First-principles data

CdTe / PBEsol / volume: 34.4 Å³/atom [measured: volume 34.01 Å³/atom (diffraction)]
tetragonal ScAlN2 (No. 115), in the GaAlN2 lattice / HSE06 / calculated band gap: 3.15 eV
D022 TaNi3 (No. 139) / r2SCAN / density of states within about 0.2 eV of the Fermi level: 0.364 states/eV per atom / mean Fermi velocity: 4.502 10⁵ m/s / shear modulus (Hill average): 103.0 GPa / Young's modulus (Hill average): 270.7 GPa / elastic constant C11: 330.3 GPa / elastic constant C12: 218.0 GPa
MgS (F-43m) / optB88-vdW / volume: 23.4 Å³/atom [measured: MgS (Fm-3m): volume 17.61 Å³/atom (diffraction)]
NiRu (R-3m) / PET-OMat-S (machine-learned potential) / volume: 12.5 Å³/atom
AlB2-type YB2, -0.75% (10-10) biaxial strain / PET-MAD-S 1.6 (machine-learned potential) / volume: 12.1 Å³/atom [measured: unstrained YB2 (P6/mmm): volume 12.12 Å³/atom (diffraction)]
cubic Al2Sn (No. 225), in the Mg2Sn lattice / PBEsol / mean Fermi velocity: 7.956 10⁵ m/s
wurtzite ZnS, -0.75% (0001) biaxial strain / LDA / energy relative to the unstrained cell: 1.121 meV/atom / mean in-plane stress, positive in tension: -1.299 GPa
cubic Ga4As3P (No. 215) / PBEsol / shear modulus (Hill average): 45.53 GPa / Young's modulus (Hill average): 113.1 GPa / highest zone-centre vibration of the computed cell: 336.5 cm⁻¹ / energy of mixing from GaAs and GaP in the F-43m structure: 6.051 meV/atom / Poisson's ratio (Hill average): 0.242 / Vickers hardness (empirical estimate): 6.876 GPa
cubic Li2PtGa (No. 216) / PET-OMAD-S (machine-learned potential) / shear modulus (Hill average): 32.79 GPa / Young's modulus (Hill average): 87.40 GPa / elastic constant C11: 104.2 GPa / elastic constant C12: 78.41 GPa / elastic constant C44: 60.03 GPa / Poisson's ratio (Hill average): 0.333
MgZnSSe (P3m1), -1.5% biaxial strain in the (0001) plane / PBE0@PBE / calculated band gap: 3.48 eV
hexagonal Na3P, +1% (0001) biaxial strain / r2SCAN / volume: 23.6 Å³/atom [measured: unstrained Na3P (P63/mmc): volume 23.32 Å³/atom (165 K, diffraction)]
tetragonal Al2ScInN4 (No. 99) / r2SCAN / hole mass (harmonic mean over directions): 0.559 m_e
hexagonal LiBC (No. 194) / PBEsol / calculated smallest direct gap: 1.353 eV
W2Al3 (I4/mmm) / PET-OMat-S (machine-learned potential) / shear modulus (Hill average): 60.31 GPa / Young's modulus (Hill average): 159.9 GPa / elastic constant C11: 173.4 GPa / elastic constant C12: 143.4 GPa / elastic constant C13: 121.9 GPa / elastic constant C33: 270.0 GPa
cubic Ta (No. 229) / PBEsol (remark: doubtful) / electron-phonon coupling constant λ: 0.945 [measured: electron–phonon coupling constant 0.65]
MgAgAs-type LuNiSb / PBEsol (remark: without LO-TO splitting) / highest zone-center phonon: 196 cm-1
Ti2Cd (I4/mmm), -0.8% biaxial strain in the (001) plane / PBEsol / calculated band gap: 0.00 eV
cubic SrCa3O4 (No. 221) / PET-OMat-S (machine-learned potential) / mean lattice thermal conductivity at 300 K: 8.317 W/(m K) / mean lattice thermal conductivity at 300 K with a single isotope of each element: 8.366 W/(m K)
tetragonal HfTaNb2C4 (No. 123) / r2SCAN / density of states within about 0.2 eV of the Fermi level: 0.298 states/eV per atom / shear modulus (Hill average): 215.2 GPa / Young's modulus (Hill average): 521.8 GPa / elastic constant C11: 652.4 GPa / elastic constant C12: 128.5 GPa / elastic constant C13: 128.1 GPa
Hf2TiN3 (P-3m1) / r2SCAN / resistivity times mean free path, ρλ (along c): 9.350 10⁻¹⁶ Ω m²
cubic NbW (No. 221) / PBEsol / resistivity at 300 K: 4.0 μΩ cm
orthorhombic TiAl3 (No. 69) / PBEsol / lattice constant a: 5.395 Å / lattice constant b: 5.400 Å / lattice constant c: 8.552 Å / density: 3.434 g/cm³ / mean distance to the nearest neighbour: 2.698 Å / mean distance from Ti to its 12 nearest neighbours: 2.810 Å [measured: TiAl3 (I4/mmm): density 3.35 g/cm³]
C15 Laves phase TaV2, +3% (001) biaxial strain / PET-OMAD-S (machine-learned potential) / volume: 15.0 Å³/atom [measured: unstrained TaV2 (Fd-3m): volume 15.29 Å³/atom (diffraction)]